DFT results

1. PbBiO2F (space group P21/m): GGA-PBEsol (remark: without LO-TO splitting) highest Γ-point phonon frequency 466 cm⁻¹
2. CoPt5 (space group P-62m): MEAM (force field) (remark: without LO-TO splitting) highest Γ-point phonon frequency 192 cm⁻¹
3. Mg2In5Bi (space group Pbam): PET-MAD-S 1.6 (machine-learned potential) (remark: without LO-TO splitting) highest Γ-point phonon frequency 159 cm⁻¹
4. CrSi2 (space group Fddd): PET-OMat-S (machine-learned potential) (remark: without LO-TO splitting) highest Γ-point phonon frequency 490 cm⁻¹; vs measured: CrSi2 (P6222): highest zone-centre phonon = 456 cm⁻¹ (the highest Raman-active mode, at 295 K, by Raman spectroscopy, on a single crystal)
5. Mg4SnSb (space group P4/mmm): PET-OMat-S (machine-learned potential) (remark: without LO-TO splitting) highest Γ-point phonon frequency 217 cm⁻¹
6. HfZr2Ga2 (space group P4/mbm): GGA-PBEsol (remark: without LO-TO splitting) highest Γ-point phonon frequency 264 cm⁻¹
7. Mg2Pd4Sn3 (space group C2/m): SevenNet-l3i5 (machine-learned potential) (remark: without LO-TO splitting) highest Γ-point phonon frequency 210 cm⁻¹
8. Mg2BrI3 (space group Pm): PET-MAD-S 1.6+D3(BJ) (machine-learned potential) (remark: without LO-TO splitting) highest Γ-point phonon frequency 275 cm⁻¹
9. Ti2TaNbC3 (space group R3m): PET-OMat-S (machine-learned potential) (remark: without LO-TO splitting) highest Γ-point phonon frequency 661 cm⁻¹
10. Cu2Sb2S5 (space group C2/m): rVV10 (remark: without LO-TO splitting) highest Γ-point phonon frequency 306 cm⁻¹
11. TiNi4Cu3 (space group I4/mmm): EAM (force field) (remark: without LO-TO splitting) highest Γ-point phonon frequency 330 cm⁻¹
12. In6P5As (space group C2): SevenNet-l3i5 (machine-learned potential) (remark: without LO-TO splitting) highest Γ-point phonon frequency 326 cm⁻¹